First-principles data

According to DFT (PBEsol), Ge₂HfSnO₆ (space group I4mm) (under 6 GPa pressure) has a lattice constant a of 5.596 Å, a lattice constant c of 8.172 Å, a density of 6.987 g/cm³, a mean distance to the nearest neighbour of 2.035 Å and a mean distance from the Ge site to its 4 nearest neighbours of 2.289 Å.
According to PBE+D3(BJ), HfCl4 (space group P2/c) (-1.5% biaxial strain in the (001) plane) has a lattice constant a of 6.212 Å, a lattice constant b of 7.277 Å, a lattice constant c of 6.188 Å, a density of 3.982 g/cm³, a mean distance to the nearest neighbour of 2.375 Å and a shortest distance from Cl to its first shell of neighbours of 2.307 Å. In experiments on HfCl4 (P2/c), a = 6.327, b = 7.377, c = 6.2 Å (diffraction, on the paper's own axes). In experiments on unstrained HfCl4 (P2/c), the density is 3.9 g/cm³.
At the DFT (PBEsol) level, Ba3ZrSn2O9 (space group P4/mmm) (at 4 GPa) shows a lattice constant a of 4.128 Å, a lattice constant c of 12.31 Å, a density of 7.000 g/cm³, a mean distance to the nearest neighbour of 2.223 Å, a shortest distance from O to its first shell of neighbours of 2.038 Å and a longest distance from O to its first shell of neighbours of 2.076 Å.
At the PBE+U level, Sb₂Fe₂Al₂O₉ (space group Pbam) shows a lattice constant a of 8.084 Å, a lattice constant b of 8.256 Å and a lattice constant c of 5.926 Å.
At the DFT (PBE) level, In₃Ga₂Al₃N₈ (space group P3m1) shows a lattice constant a of 3.312 Å, a lattice constant c of 21.71 Å, a density of 5.452 g/cm³, a mean distance to the nearest neighbour of 1.975 Å, a shortest distance from Al to its first shell of neighbours of 1.880 Å and a longest distance from Al to its first shell of neighbours of 1.991 Å.
At the DFT (PBE) level, YGaSc2Al2N6 (space group C2) (at 2 GPa) shows a lattice constant a of 5.383 Å, a lattice constant b of 9.491 Å, a lattice constant c of 5.374 Å, a density of 4.947 g/cm³ and a mean distance to the nearest neighbour of 2.099 Å.
At the DFT (PBE) level, SrAl₂HfO₆ (space group Imm2) (biaxially strained by -1.6% in the (001) plane) shows a lattice constant a of 5.291 Å, a lattice constant b of 7.389 Å, a lattice constant c of 5.297 Å, a density of 6.673 g/cm³, a mean distance to the nearest neighbour of 1.958 Å and a shortest distance from Sr to its first shell of neighbours of 2.313 Å.
According to DFT (PBEsol), CrGaO₃ (space group R32) (biaxially strained by +0.75% in the (0001) plane) has a lattice constant a of 5.034 Å, a lattice constant c of 13.24 Å, a density of 5.821 g/cm³, a mean distance to the nearest neighbour of 1.953 Å, a shortest distance from O to its first shell of neighbours of 1.943 Å and a longest distance from O to its first shell of neighbours of 2.068 Å.
According to DFT (PBE), thortveitite-type Sc₂Si₂O₇ (biaxially strained by -2% in the (001) plane) has a lattice constant a of 6.429 Å, a lattice constant b of 8.416 Å, a lattice constant c of 4.818 Å, a density of 3.364 g/cm³, a mean distance to the nearest neighbour of 1.716 Å and a shortest distance from Sc to its first shell of neighbours of 2.076 Å. Experiment gives Sc2Si2O7 (C2/m) a = 6.503, b = 8.498, c = 4.682 Å (structure refinement, on the paper's own axes). Experiment gives unstrained Sc2Si2O7 (C2/m) a density of 3.39 g/cm³.
At the DFT (PBEsol) level, GaAl3As4 (space group Amm2) (+3% uniaxial strain along [100]) shows a lattice constant a of 4.134 Å, a lattice constant b of 8.018 Å, a lattice constant c of 11.16 Å, a density of 4.043 g/cm³, a mean distance to the nearest neighbour of 2.457 Å and a shortest distance from Ga to its first shell of neighbours of 2.459 Å.
According to DFT (PBEsol), Cu4TiS4 (space group I-42m) (at 10 GPa) has a lattice constant a of 5.214 Å, a lattice constant c of 10.14 Å, a density of 5.184 g/cm³, a mean distance to the nearest neighbour of 2.205 Å, a shortest distance from S to its first shell of neighbours of 2.182 Å and a longest distance from S to its first shell of neighbours of 2.264 Å.
According to DFT (PBE), Ba₂Sn (space group Pnma) has a lattice constant a of 8.831 Å, a lattice constant b of 5.692 Å, a lattice constant c of 10.76 Å, a density of 4.833 g/cm³ and a mean distance to the nearest neighbour of 3.550 Å.